Calculated properties

[HSE06@PBE] PbB2GeO6 in R-3, -1.5% biaxial strain in the (0001) plane, other dimensions held: calculated lowest direct band-gap energy E_dir = 5.775 eV
[PBE0@PBE] monoclinic Li₄YTaO₆ in #5: calculated lowest direct band-gap energy E_dir = 6.593 eV
[HSE06@PBE] monoclinic InGa₄AlN₆ in #8: calculated lowest direct band-gap energy E_dir = 2.936 eV
[HSE06] hexagonal barium titanate in #194: calculated lowest direct band-gap energy E_dir = 3.291 eV [experimental value: BaTiO3 (tetragonal, P4mm): smallest direct gap 3.13 eV (single crystal, 298 K, from k^2 extrapolation, optical absorption edge)]
[PBE0@PBE] monoclinic Si₅GeN₈ in #6: calculated lowest direct band-gap energy E_dir = 6.363 eV
[HSE06] tetragonal C₃Si in #115: calculated lowest direct band-gap energy E_dir = 2.822 eV
[HSE06@PBE] AlN (aluminum nitride), +2% axial strain in the [112̄0] direction: calculated lowest direct band-gap energy E_dir = 5.233 eV [experimental value: unstrained AlN (2H, P63mc): band gap 6.2 eV (300 K)]
[PBE] Pb3CdSe2Te2 in R3m: calculated lowest direct band-gap energy E_dir = 0.685 eV
[HSE06@PBE] cubic K₂NaAsCl₆ in #225: calculated lowest direct band-gap energy E_dir = 4.247 eV
[PBE0@PBE] trigonal Ga₆P₅As in #156: calculated lowest direct band-gap energy E_dir = 2.518 eV
[HSE03] GeTe (germanium telluride), 2D sheet, strained +0.5% along both in-plane axes: calculated lowest direct band-gap energy E_dir = 0.933 eV
[PBE0] monoclinic InAl₃N₄ in #8: calculated lowest direct band-gap energy E_dir = 4.428 eV
[PBE+D3(BJ)] alpha-cristobalite SiO2 in P41212: calculated lowest direct band-gap energy E_dir = 6.008 eV [experimental value: SiO2 (P42/mnm): optical gap 8.75 eV (single crystal, 290 K, optical absorption threshold)]
[GW (G0W0 from PBE)] fluorite calcium fluoride: calculated lowest direct band-gap energy E_dir = 10.94 eV [experimental value: smallest direct gap 12.1 eV (far-UV reflectance)]
[BLYP] cubic NbFeBi in #216, constrained to the NbFeSb lattice: calculated lowest direct band-gap energy E_dir = 1.258 eV
[PBE] SiGe in Pmm2: calculated lowest direct band-gap energy E_dir = 0.690 eV
[HSE06@PBE] trigonal InGa₃N₄ in #156: calculated lowest direct band-gap energy E_dir = 1.796 eV [experimental value: InGa3N4 (alloy, P63mc): band gap 2.55 eV (film, 105 nm, 295 K, optical transmission)]
[HSE06@PBE] triclinic Te₂Se₇ in #1: calculated lowest direct band-gap energy E_dir = 0.693 eV
[GW (G0W0 from PBE)] rock-salt CaTe in Fm-3m: calculated lowest direct band-gap energy E_dir = 4.121 eV
[GW (G0W0 from PBE)] hexagonal K₃As (potassium arsenide) in #194: calculated lowest direct band-gap energy E_dir = 0.503 eV
[GW (G0W0 from PBE)] tetragonal silicon disulfide, under biaxial strain of +0.75% in the (001) plane: calculated lowest direct band-gap energy E_dir = 4.172 eV
[r2SCAN+D3(BJ)] In2Ga2Se3Te in P3m1, +2.25% shear strain between [1-100] and [0001]: calculated lowest direct band-gap energy E_dir = 0.225 eV
[PBE+D3(BJ)] hexagonal WSSe in #187, under biaxial strain of +1.6% in the (0001) plane (remark: doubtful: the gap is so narrow that the bands may be crossed or inverted): calculated lowest direct band-gap energy E_dir = 0.238 eV [experimental value: WSSe (alloy, P63/mmc): optical gap 1.77 eV (1 layer, micro-photoluminescence peak)]
[r2SCAN] tetragonal LaYAl₂O₆ in #123, at 3 gigapascals: calculated lowest direct band-gap energy E_dir = 4.096 eV